- CuC2N2S2 (No. 12): rVV10 density of states within about 0.2 eV of the Fermi level 0.362 states/eV per atom, spin polarisation near the Fermi level -81.91 %, largest spin moment on one atom 0.451 μB [lab value: CuC2N2S2 (P-1): ordered moment = 0.3 μB (for Cu, at 1.4 K, by neutron diffraction, on a powder)]
- Sc2CF2 (R-3m): rVV10 shear modulus (Hill average) 37.50 GPa, Young's modulus (Hill average) 93.38 GPa, elastic constant C11 244.6 GPa, elastic constant C12 58.27 GPa, elastic constant C13 15.93 GPa
- ZnMoNbTi (No. 99), -3% [001] uniaxial strain: rVV10 calculated band gap 0.0 eV
- CdZn2WAs4 (I-42m): hybrid DFT (HSE06) (remark: without LO-TO splitting) highest zone-center phonon 271 cm-1
- Ge2Sn4Se5Te (No. 156), -1.5% biaxial strain parallel to (11-20): DFT-PBEsol energy relative to the unstrained cell 3.494 meV/atom, mean in-plane stress, positive in tension -1.540 GPa
- Ga2CuLiS4 (No. 121): TM (remark: doubtful: it includes the strain energy of another functional's geometry) formation energy -0.8 eV/atom
- antifluorite Na2Se: DFT-PBEsol lattice constant a 6.778 Å, density 2.665 g/cm³, mean distance to the nearest neighbour 2.935 Å, mean distance from Se to its 8 nearest neighbours 2.935 Å [lab value: a = 6.81 Å (fluorite, X-ray diffraction), density = 2.625 g/cm³ (283 K)]
- delta′-Ti2N (I41/amd): WC (remark: doubtful: it includes the strain energy of another functional's geometry) formation energy -1.6 eV/atom [lab value: Ti2N (P42/mnm): formation enthalpy = -397.4 kJ/mol (handbook value quoted as experimental)]